| Compound | Space group | Case | Functional | Remark | Result | experimental value |
|---|---|---|---|---|---|---|
| MnZnCr4S8 | I-4m2 | - | HSE | - | calculated widest gap near the Fermi level 1.891 eV; calculated gap between filled and empty levels 1.891 eV; largest spin moment on one atom 4.396 μB | - |
| ordered Mg₀.₃₇₅Cd₀.₂₅Zn₀.₃₇₅O | Pm, no. 6 | neutral oxygen vacancy (site 5 of 8), 32-atom cell | HISS | - | calculated widest gap near the Fermi level 3.036 eV; calculated gap between filled and empty levels 3.036 eV | - |
| indium aluminum phosphide (In₄Al₃P₇) | R3m, no. 160 | neutral interstitial oxygen atom, 42-atom cell | HSE | - | calculated widest gap near the Fermi level 1.721 eV; calculated gap between filled and empty levels 1.721 eV | - |
| ordered PbSe₀.₄Te₀.₆ | Immm, no. 71 | sulfur-on-selenium substitution, 1 in 6 | GGA-PBEsol | doubtful: it relaxed to a cell whose proportions differ from the given one's by over 8% | calculated widest gap near the Fermi level 0.366 eV; calculated gap between filled and empty levels 0.366 eV | - |
| Fr2AgBiCl6 | Fm-3m | - | HSE | - | calculated widest gap near the Fermi level 2.848 eV; calculated gap between filled and empty levels 2.848 eV | - |
| CaIn2O4 | Cmcm | P substituting for O (next to 2 Ca and 3 In), 1 in 16 | DD-PBE0 | doubtful | calculated widest gap near the Fermi level 1.547 eV | undoped CaIn2O4 (Pnma): band gap 3.2 eV (powder, approximate, RuO2-loaded photocatalyst) |
| MgAl10O16 | R3m | N substituting for O (site 1 of 8), 1 in 16 | GGA-PBEsol | - | calculated widest gap near the Fermi level 4.070 eV; calculated gap between filled and empty levels 0.000 eV | - |
| WZ indium monophosphide | - | niobium-on-indium substitution, 1 in 18 | HSE | - | calculated widest gap near the Fermi level 0.982 eV; calculated gap between filled and empty levels 0.982 eV; net spin moment of the cell 2 μB; largest spin moment on one atom 1.243 μB | InP (P63mc): band gap 1.42 eV (nanostructure, 300 K, photoluminescence) |
| Fe3Al2Si3 | P-1 | - | HSE | - | calculated widest gap near the Fermi level 0.964 eV; calculated gap between filled and empty levels 0.964 eV | band gap 0.18 eV (polycrystal, Arrhenius plot of resistivity) |
| cadmium bismuth lead oxide (CdBi₂PbO₆) | R3, no. 146 | fluorine-on-oxygen substitution (site 1 of 2), 1 in 24 | r²SCAN | doubtful | calculated widest gap near the Fermi level 0.853 eV | - |
| gadolinium yttrium oxide (Gd₃YO₆) | R-3, no. 148 | nitrogen-on-oxygen substitution (site 2 of 2), 4.17% N | HSE | doubtful | calculated widest gap near the Fermi level 2.418 eV | - |
| Cu₂Ba₃Cs₂Sb₂S₁₀ | P-1, no. 2 | tellurium-on-sulfur substitution (site 1 of 5), 1 in 20 | GGA-PBEsol | - | calculated widest gap near the Fermi level 1.137 eV; calculated gap between filled and empty levels 1.137 eV | - |
| Fr₂GeAs₂ | C2/c, no. 15 | neutral interstitial lithium atom, 30-atom cell | r²SCAN | - | calculated widest gap near the Fermi level 0.588 eV; calculated gap between filled and empty levels 0.000 eV | - |
| magnesium palladium oxide (Mg₂PdO₄) | Imma, no. 74 | neutral oxygen vacancy (next to 3 Mg and 1 Pd), 56-atom cell | RS-DDH | doubtful | calculated widest gap near the Fermi level 1.516 eV | - |
| strontium telluride (SrTe₂) | I4/mcm, no. 140 | neutral tellurium vacancy, 48-atom cell | HSE | - | calculated widest gap near the Fermi level 1.081 eV; calculated gap between filled and empty levels 1.081 eV | - |
| indium cadmium gallium fluoride (InCdGaF₆) | P312, no. 149 | - | SCAN+rVV10 | - | calculated widest gap near the Fermi level 2.985 eV; calculated gap between filled and empty levels 2.985 eV | - |
| ordered Cd₀.₅Hg₀.₃₇₅Zn₀.₁₂₅S | Pm, no. 6 | - | BEEF-vdW | - | calculated widest gap near the Fermi level 0.579 eV; calculated gap between filled and empty levels 0.579 eV | - |
| Ga2AlN3 | C2221 | - | GW (G₀W₀@r2SCAN) | - | calculated widest gap near the Fermi level 3.879 eV; calculated gap between filled and empty levels 3.879 eV | Ga2AlN3 (alloy, P63mc): band gap 4.09 eV (film, photoluminescence peak) |
| ordered W₀.₅Mo₀.₅S₀.₅Se₁.₅ | P-6m2, no. 187 | - | HSE | - | calculated widest gap near the Fermi level 1.035 eV; calculated gap between filled and empty levels 1.035 eV | - |
| ordered CdS₀.₅Se₀.₅ | I-42d, no. 122 | neutral interstitial helium atom, 40-atom cell | HSE12 | - | calculated widest gap near the Fermi level 2.165 eV; calculated gap between filled and empty levels 2.165 eV | - |
| Ga3Al5As7Sb | Cm | Sn substituting for Ga (site 2 of 3), 1 in 6 | HSE | - | calculated widest gap near the Fermi level 1.428 eV; calculated gap between filled and empty levels 0.000 eV | - |
| ordered SrS₀.₂Se₀.₈ | I4/mmm, no. 139 | - | r2SCAN+rVV10 | - | calculated widest gap near the Fermi level 2.632 eV; calculated gap between filled and empty levels 2.632 eV | - |
| lanthanum iron aluminum oxide (La₃FeAl₂O₉) | P-3m1, no. 164 | neutral lanthanum vacancy (site 2 of 2), 45-atom cell | GGA-PBEsol | doubtful | calculated widest gap near the Fermi level 0.763 eV; calculated gap between filled and empty levels 0.000 eV | - |
| reidite (zirconium(IV) silicate) | I4₁/a, no. 88 | chromium-on-silicon substitution, 1 in 8 | DD-RSH-CAM | - | calculated widest gap near the Fermi level 5.689 eV; calculated gap between filled and empty levels 5.689 eV; net spin moment of the cell 2 μB; largest spin moment on one atom 1.761 μB | undoped ZrSiO4 (amorphous): band gap 6.0 eV |
| NaScIn2Cl6 | R3 | neutral In vacancy (site 1 of 2), 30-atom cell | HSE | - | calculated widest gap near the Fermi level 2.085 eV; calculated gap between filled and empty levels 0.969 eV; net spin moment of the cell 0.999 μB; largest spin moment on one atom 0.447 μB | - |
| MgB₂F₈ | C2/m, no. 12 | neutral boron vacancy, 33-atom cell | HSE06+D3(BJ) | - | calculated widest gap near the Fermi level 4.692 eV; calculated gap between filled and empty levels 3.941 eV; net spin moment of the cell 1 μB; largest spin moment on one atom 0.507 μB | - |
| ordered Li₂MgSi₀.₅Ge₀.₅ | Cmm2, no. 35 | - | r2SCAN0 | doubtful | calculated widest gap near the Fermi level 1.090 eV; calculated gap between filled and empty levels 1.090 eV | - |
| lithium metatantalate | Cmcm, no. 63 | fluorine-on-oxygen substitution (next to 2 Li and 1 Ta), 1 in 18 | HSE06@PBE | - | calculated widest gap near the Fermi level 4.283 eV; calculated gap between filled and empty levels 0.993 eV; net spin moment of the cell 1 μB; largest spin moment on one atom 0.262 μB | undoped LiTaO3 (R3c): band gap 4.8 eV |
| lithium silver aluminum sulfide (LiAgAl₂S₄) | I-4, no. 82 | - | SOGGA | - | calculated widest gap near the Fermi level 2.583 eV; calculated gap between filled and empty levels 2.583 eV | - |
| ordered Sb₂S₀.₅Te₂.₅ | - | bismuth-on-tellurium substitution (site 3 of 3) in a sheet, 1 in 10 | HSE | doubtful: this method may have relaxed the cell to another structure than the given one | calculated widest gap near the Fermi level 0.646 eV | - |
| ordered Ga₀.₆₂₅Al₀.₃₇₅P₀.₆₂₅As₀.₃₇₅ | Pm, no. 6 | sulfur-on-phosphorus substitution (site 5 of 5), 1 in 10 | r²SCAN | - | calculated widest gap near the Fermi level 0.267 eV; calculated gap between filled and empty levels 0.000 eV | - |
| InSeO3F | P21/m | - | HISS | - | calculated widest gap near the Fermi level 5.474 eV; calculated gap between filled and empty levels 5.474 eV | - |